At the MACE-MPA-0 (machine-learned potential) level, Ga1 In2 Sb3 [Cm, no. 8] shows an atomic volume of 33.8 Å^3/atom.
At the DFT (PBE) level, C1 N1 Nb2 [C2/m, no. 12] (+4.5% [100] uniaxial strain) shows an atomic volume of 11.4 Å^3/atom.
As measured, unstrained Li1 O4 V2 (Fd-3m) has a volume of 10.00 Å³/atom (295 K, diffraction). According to DFT (PBE), Li1 O4 V2 [P2_1/m, no. 11] (-3% [001] uniaxial strain) has an atomic volume of 10.8 Å^3/atom.
Experimentally, GeTe (Fm-3m) has a volume of 27.27 Å³/atom (diffraction). At the SCAN level, rhombohedral germanium monotelluride shows an atomic volume of 26.5 Å^3/atom.
According to PET-OMat-S (machine-learned potential), Ge1 Sb1 Sc1 Se4 [Cmme, no. 67] has an atomic volume of 25.3 Å^3/atom.
In the lab, TaNi2 (I4/mmm) shows a volume of 13.23 Å³/atom (diffraction). According to DFT (r2SCAN), TaNi2 [I4/mmm] has an atomic volume of 12.9 Å^3/atom.
At the DFT (PBEsol) level, Cd1 In1 O4 Sc1 [R3m, no. 160] ((0001) biaxial strain, ε = +1.6%) shows an atomic volume of 14.0 Å^3/atom.
At the DFT (PBEsol) level, PtCoSi [F-43m] shows an atomic volume of 13.5 Å^3/atom.
At the GFN1-xTB (tight binding) level, Ni3 Ru1 Si8 [Cmmm, no. 65] ((001) biaxial strain, ε = -1%) shows an atomic volume of 15.1 Å^3/atom.
At the PET-OMat-S (machine-learned potential) level, L21 CrCo2Al ((001) biaxial strain, ε = +2.4%) shows an atomic volume of 11.8 Å^3/atom.
Experimentally, NiAl (Pm-3m) has a volume of 11.96 Å³/atom (diffraction). According to DFT (PBE), B2 nickel monoaluminide has an atomic volume of 12.1 Å^3/atom.
At the DFT (PBEsol) level, Al1 Bi1 La2 O6 [Fm-3m, no. 225] shows an atomic volume of 13.6 Å^3/atom.
According to DFT (PBE), ordered PbTe0.5S0.5 [P4/mmm, no. 123] has an atomic volume of 31.5 Å^3/atom.
When AgO4I (I41/a) is measured, the volume is 14.51 Å³/atom (diffraction). At the vdW-DF level, AgO4I [I-42m] shows an atomic volume of 17.7 Å^3/atom.
According to DFT (r2SCAN), Bi1 Fe6 Ga1 [P-6m2, no. 187] (spin-unpolarized) has an atomic volume of 12.1 Å^3/atom.
In the lab, unstrained SrRuO3 (Pnma) shows a volume of 12.08 Å³/atom (diffraction). According to MACE-MPA-0 (machine-learned potential), SrRuO3 [I4/mcm] (-2.4% biaxial strain in the (100) plane) has an atomic volume of 12.3 Å^3/atom.
In experiments on InSb (F-43m), the volume is 33.98 Å³/atom (diffraction). According to MACE-MPA-0 (machine-learned potential), InSb (indium(III) antimonide) has an atomic volume of 36.1 Å^3/atom.
At the MACE-MPA-0 (machine-learned potential) level, Th2InH4 [I4/mcm] shows an atomic volume of 14.2 Å^3/atom.
In experiments on InP (F-43m), the volume is 25.03 Å³/atom (diffraction). According to PET-OMat-S (machine-learned potential), InP (indium(III) phosphide) has an atomic volume of 26.5 Å^3/atom.
According to DFT (PBEsol), CrMnSb2 [Pnnm] has an atomic volume of 19.0 Å^3/atom.
At the DFT (LDA) level, TaSi [P63/mmc] (at 4.5 GPa) shows an atomic volume of 19.4 Å^3/atom.
At the DFT (PBE) level, Ge1 Ni3 Si4 [R3, no. 146] shows an atomic volume of 13.1 Å^3/atom.
According to GFN1-xTB (tight binding), ordered Ge0.25Si0.75 [P3m1, no. 156] has an atomic volume of 22.6 Å^3/atom.
At the DFT (PBEsol) level, Ca2 O6 Sn1 Zr1 [P4/mmm, no. 123] shows an atomic volume of 13.3 Å^3/atom.